DFT results

DFT (r2SCAN) run on Fe₂Ni₃Pt₃ (space group Im3̄m) finished: highest magnetic moment on any atom = 3.39 Bohr magnetons, magnetization = 1.15 T, absolute spin polarisation at the Fermi level = 49 %, lowest energy among non-FM spin configurations, referenced to FM = 79 meV per magnetic atom
DFT (r2SCAN) run on Si2OS3 (space group P-31m), window: 120 400 finished: frequency of the most intense Raman mode in the 120–400 cm⁻¹ range = 297 cm^-1, dS/dΩ of the strongest Raman line within 120–400 cm⁻¹ = 493.4 10⁻⁹ per cm and steradian, differential Raman cross-section per unit volume summed over all non-LO lines between 120 and 400 cm⁻¹ = 805.5 10⁻⁹ per cm and steradian, peak area of the strongest Raman mode in the 120–400 cm⁻¹ region normalized to the area of the entire spectrum = 53 %, highest zone-centre vibrational wavenumber excluding the longitudinal-optical (LO) shift = 1166 cm^-1
G0W0 with spin-orbit coupling run on NbO₈Se₂Y (space group Cmce) finished: calculated electronic band gap = 4.08 eV
vdW-DF-cx run on 1T-tin diselenide finished: mean atomic volume = 25.7 Å^3/atom [observed: volume 25.73 Å³/atom (diffraction)]
DFT (r2SCAN) run on thallium(I) oxide (space group R3̄m) finished: ΔE_f = -0.66 eV/atom [observed: formation enthalpy -178.7 kJ/mol (298 K)]
anisotropic Eliashberg theory in r2SCAN run on trigonal barium disilicide, spin-orbit: if heavy finished: superconducting transition temperature from anisotropic Eliashberg theory in r2SCAN, including any correction for spin-orbit coupling = 0.1 K
DFT (r2SCAN) run on Na₅NiO₄ (space group Pbca) finished: G-modulus = 21 GPa, Young's modulus (Y) = 54 GPa
DFT (r2SCAN) run on Al₂SiTe (space group I4̄2d), temperature: 300 finished: largest principal value of the r2SCAN BTE lattice thermal conductivity tensor at room temperature = 16.18 W/m·K, direction-averaged phonon thermal conductivity of the isotopically pure crystal at room temperature from the Boltzmann transport equation with r2SCAN = 16.52 W/m·K, four-phonon scattering fraction for heat-carrying modes at room temperature from the Boltzmann transport equation with r2SCAN = 8.0 %, mean free path above which phonons carry half of the heat at room temperature (Boltzmann transport, r²SCAN) = 183.4 nm, a-axis lattice thermal conductivity at room temperature (r2SCAN, phonon BTE) = 16.18 W/m·K, lattice contribution to the thermal conductivity along b at room temperature (Boltzmann transport, r2SCAN meta-GGA) = 16.18 W/m·K
DFT (r2SCAN) run on AuVO3 (space group Pm-3m) finished: ΔE_f = -1.29 eV/atom
DFT (r2SCAN) run on Ba₄Mo₆O₁₉ (space group I23), (111)-oriented surface (remark: may be polar) finished: surface energy σ = 0.83 J/m2
DFT (r2SCAN) run on L12 MnPt3 (space group Pm-3m) finished: D_calc = 17.79 g/cm3, signed distance to the hull of all other phases (positive above) = -40 meV atom⁻¹, cohesive energy of the solid = 5.56 eV/atom, N(E_F) = 0.72 per eV per atom
DFT (r2SCAN) run on SiB2 (space group P6/mmm) finished: ΔE_f = 0.65 eV/atom
strained cells' stresses (r2SCAN+rVV10) run on Nb₃Sb₂Te₅ (space group I4̄3m), temperature: 600, bands: hse06, carriers: holes, doping: 19 finished: longitudinal modulus M passed to AMSET = 199 GPa
G₀W₀@r2SCAN run on CdCs₄HgSn₂ (space group C2/m) finished: G₀W₀ onset energy for fast impact ionization by hot electrons = 2.5 eV, fast impact ionisation onset E_onset for holes (G₀W₀) = 1.3 eV, G0W0 electron lifetime at 15 eV above the CBM = 0.52 fs, calculated G0W0 quasiparticle gap used in the ionisation rate calculation = 0.71 eV
DFT (r2SCAN) run on Fe₃Pd₂ (space group I4/mmm) finished: D_calc = 9.49 g/cm3, signed distance to the hull of all other phases (positive above) = 2 meV atom⁻¹, cohesive energy of the solid = 4.54 eV/atom, N(E_F) = 0.59 per eV per atom
AMSET without the carriers' screening of phonons (r2SCAN's bands fitted to HSE06's, with spin-orbit coupling) run on Hg₃S₄Zn (space group I4̄2m), temperature: 600, bands: hse06, carriers: electrons, doping: 19 finished: AMSET-predicted Seebeck coefficient α at 600 K for 10¹⁹ cm⁻³ electron doping = -132 μV K⁻¹, AMSET power factor at 600 K and optimal electron doping = 3.0 μW/(cm K²), n-type PF_max at 600 K (AMSET, best axis) = 3.1 μW/(cm K²), AMSET peak σS² along the most favourable axis divided by σS² along the least favourable axis at equal n-type doping and 600 K = 1.1, peak n-type ZT at 600 K with an assumed lattice thermal conductivity = 0.16
DFT (r2SCAN) run on BeCu₂Se₄Si (space group I4̄2m) finished: ΔE_f = -0.48 eV/atom
DFT (r2SCAN) run on Be7SiN6 (space group P42/nnm) finished: ΔE_f = -1.14 eV/atom
DFT (r2SCAN) run on half-Heusler AsLiMg finished: D_calc = 3.00 g/cm3, signed distance to the hull of all other phases (positive above) = 325 meV atom⁻¹, cohesive energy of the solid = 2.62 eV/atom
hybrid DFT (HSE06) run on Sc(C₂H₃O₃N₂)(OH)F (space group Cc) finished: mean atomic volume = 10.0 Å^3/atom
DFT (r2SCAN) run on C₄OScZr₄ (space group I4/mmm) finished: magnetization M = 0.00 μ_B/atom
DFT (r2SCAN) run on O₆PbSn₂ (space group P4₂/mnm) finished: D_calc = 7.85 g/cm3, signed distance to the hull of all other phases (positive above) = 9 meV atom⁻¹, cohesive energy of the solid = 4.49 eV/atom
DFT (r2SCAN) run on Tc3O8 (space group Pmma) finished: G-modulus = 110 GPa, Young's modulus (Y) = 282 GPa
DFT (r2SCAN) run on Be₁₃S₁₅Zn (space group P3m1) finished: magnetization M = 0.00 μ_B/atom
DFT (PBEsol) run on Ca₂La₂Li₁₂Te₃ (space group P4/nmm) finished: ΔE_f = -0.49 eV/atom
DFT (r2SCAN) run on Nb₃O₆Y (space group R32) finished: compression modulus = 170 GPa
r2SCAN+rVV10 run on Cs3Nb3MoTe8 (space group P63/mmc) finished: G-modulus = 27 GPa, Young's modulus (Y) = 66 GPa
Boltzmann equation in r2SCAN+U run on Mg2FeGaAl2O8 (space group P2221) (remark: without scattering by spins) finished: κ_L,max/κ_L,min at room temperature from the r²SCAN+U phonon BTE = 1.19, lowest directional κ_L at room temperature (r²SCAN+U) = 18.1 W/m·K, average lattice thermal conductivity at room temperature from the Boltzmann transport equation with r2SCAN+U = 19.91 W/m·K
G₀W₀@r2SCAN run on As₂Bi₂Cs₅In₂Rb (space group C2/m), start: r²SCAN finished: minimum direct G0W0 band gap (r2SCAN starting point) = 1.17 eV, E_g,dir − E_g (G0W0 on r2SCAN) = 0.00 eV
DFT (r2SCAN) run on AlB2-type hafnium diboride finished: root mean square Fermi velocity = 10.34 10⁵ m/s, ω_p,a = 4.92 eV, plasma frequency ω_p along b = 4.92 eV, intraband plasma frequency for c-axis polarisation = 4.72 eV
r2SCANh, of the electrons alone, at long wavelengths run on N₃WY (space group Pna2₁) finished: birefringence magnitude = 0.217, refractive index (RI) = 3.161
r2SCAN+rVV10, an upper bound run on RbLi2I2Br (space group P-4m2) finished: ferroelectric double-well depth = 0.0 meV atom⁻¹, barrier height ΔE for switching the polarization from +P to −P = 0.0 meV atom⁻¹